HSE06 hybrid DFT predicts that rhombohedral GeSe in R3m has a calculated direct band gap of 0.70 eV. Experiment gives GeSe (Pnma) a smallest direct gap of 1.15 eV (single crystal, room-temperature absorption).
r2SCAN, of the electrons alone, at long wavelengths gives RbSb3Se5 in No. 14 a birefringence of 0.629 and an index of refraction (n) of 3.046.
r2SCAN meta-GGA predicts that Si3B3O9N in P-6c2 has a volume of 11.2 A^3/atom.
r2SCAN meta-GGA gives AlAcLi2S4 in No. 121 a theoretical density of 3.91 g/cm³, an energy above the lowest-energy combination of other phases of 1 meV per atom and an atomisation energy per atom of 4.58 eV per atom.
DFT (PBEsol) gives L10 ZnPd in No. 123 a resistivity ρ at 300 K of 3.6 uOhm cm.
r2SCAN meta-GGA predicts that KHf4N5 in R-3m has a shear modulus of elasticity of 107 GPa and a modulus of elasticity of 267 GPa.
DD-RSH-CAM with spin-orbit coupling gives AlBeMgAgTe4 in No. 82 a calculated band-gap energy of 2.94 eV.
r2SCAN+rVV10 predicts that the (001) face of ScSb3O6 in No. 4 has a γ_surf of 0.35 J/m^2.
r2SCAN meta-GGA gives PbNi2Dy2Sb in No. 115 a volume of 21.6 A^3/atom.
r2SCAN+rVV10 with independent particles and HSE06's gap predicts that ordered NaCuSe0.5S0.5 in No. 187 has a spread in the absorption edge across light polarizations of 2.79 eV, a high-frequency dielectric constant ε_∞ in the independent-particle approximation of 6.23, a maximum theoretical power conversion efficiency (PCE) of a solar absorber layer 500 nm thick of 31.7 % and an absorption coefficient at 589 nm of 4.67 per μm.
r2SCAN+U predicts that Pd3NiO6 in No. 55 has a bulk elastic modulus of 204 GPa.
r2SCAN meta-GGA gives CuZrPS in No. 156 an E_f of -1.16 eV per atom.
G0W0@r2SCAN (with r2SCAN's spin-orbit coupling added) predicts that Hf(TeO3)2 in P21/c has a calculated minimum direct band gap (G0W0+SOC) of 5.67 eV and a calculated minimum direct gap minus fundamental gap from G0W0 with spin-orbit coupling of 0.00 eV.
DFT (PBEsol) predicts that Al2Co4FeSc in No. 141 has a maximum local magnetic moment of 2.67 μ_B, a magnetic polarization J of 0.61 T, an abs((N_↑ − N_↓)/(N_↑ + N_↓)) at E_F of 99 % and a magnetic energy difference ΔE = E_other − E_FM (lowest-energy other order) of 54 meV per magnetic atom.
r2SCAN meta-GGA predicts that CuMgAs in No. 129 has a shear modulus of elasticity of 39 GPa and a modulus of elasticity of 102 GPa.
r2SCAN+rVV10 predicts that WLiAs in No. 216 (non-spin-polarized) has a volume of 16.2 A^3/atom.
r2SCAN+rVV10 gives the (112) face of Cu2SrGe2 in No. 139 a γ_surf of 1.14 J/m^2.
r2SCAN meta-GGA predicts that AlGa4Co in No. 140 has a degree of cancellation of the positive thermal expansivity contribution by negative-γ phonon modes at T = 300 K (r2SCAN meta-GGA) of 0.00 %, an α_V/3 at 300 K (r2SCAN, full QHA) of 17.6 ×10⁻⁶ K⁻¹ and a r2SCAN mismatch in average coefficient of linear thermal expansion over 300–1000 K against a target of 8 × 10⁻⁶/K of 8.6 ×10⁻⁶ K⁻¹.
r2SCAN meta-GGA gives W4SrC4 in No. 87 a volume of 13.1 A^3/atom.
r2SCAN meta-GGA predicts that Zr4Hf2RbAs3Te6 in No. 12 has a net transport spin polarization along the majority-spin direction of 0.00 %, a smallest unscreened plasma frequency for any polarisation direction of 0.24 eV, a free-carrier plasma frequency along the direction where it is highest of 3.73 eV, a ρλ figure of merit of 30.6 10⁻¹⁶ Ω m², a minimum ρλ over the transport axes of 20.3 10⁻¹⁶ Ω m² and a root mean square Fermi velocity of 5.35 10⁵ m/s.
PBE0 predicts that BaSr7Ga4Nb4O24 in P-43m has a net magnetization of 0.00 μB per atom.
r2SCAN+U gives VCs2O3 in No. 63 a volume of 22.7 A^3/atom.
r2SCAN, without spin-orbit coupling, over all directions predicts that Sn3AgPt2Th2Tm in No. 156 has a conduction-band effective mass of 0.44 m_e.
PBEsol, on the structure from r2SCANh, of the electrons alone, at long wavelengths gives W3Tm2O12 in No. 32 a PBEsol refractive index of 1.823 and a PBEsol birefringence of 0.048.
r2SCAN meta-GGA predicts that the (21-31) face of IrSc6O12 in No. 148 has a γ_surf of 1.20 J/m^2.
r2SCAN meta-GGA predicts that the (103) face of Cu4TlTeSe2 in No. 123 has a γ_surf of 0.26 J/m^2.
Boltzmann equation in r2SCAN gives α-PbO2-type GeO2 in Pbcn (temperature: 300, grain: 20) a BTE-calculated mean phonon thermal conductivity κ_ph at 300 K using the r²SCAN functional of 28.92 W/(m K), a smallest eigenvalue of the κ_L tensor at 300 K (r2SCAN-BTE) of 25.15 W/(m K), a max-to-min anisotropy ratio of the phonon thermal conductivity at 300 K from r²SCAN BTE calculations of 1.24, an average phonon linewidth-to-frequency ratio at 300 K from the Boltzmann transport equation with r2SCAN of 0.86 %, a proportion of κ_L due to wave-like phonon tunnelling at 300 K (Boltzmann equation, r2SCAN) of 1.42 % and a direction-averaged κ_L (r2SCAN, 300 K, 20 nm grains) of 9.1 W/(m K). Measurements on GeO2 (P42/mnm) find a thermal conductivity of 52.9 W/(m K) (film, 1100 nm, along c, 300 K, time-domain thermoreflectance).
r2SCAN meta-GGA predicts that the (101) face of CoWB in No. 62 (non-spin-polarized) has a γ_surf of 3.98 J/m^2.
r2SCAN+rVV10 predicts that HgSiN in No. 164 has a net magnetization of 0.00 μB per atom.
r2SCAN meta-GGA predicts that FeLiAs in No. 129 has a theoretical density of 4.84 g/cm³, an atomisation energy per atom of 3.53 eV per atom and a N(E_F) of 0.073 per eV per atom.
r2SCAN meta-GGA gives V2Nb4B6C3 in No. 12 a theoretical density of 6.66 g/cm³, an atomisation energy per atom of 6.98 eV per atom and a N(E_F) of 0.363 per eV per atom.
r2SCAN meta-GGA gives ordered Hf0.5Zr0.5N in No. 166 a root mean square Fermi velocity of 9.39 10⁵ m/s, a plasma frequency along the a axis of 8.14 eV, an unscreened plasma frequency along b of 8.14 eV and a plasma frequency for light polarized along c of 7.08 eV.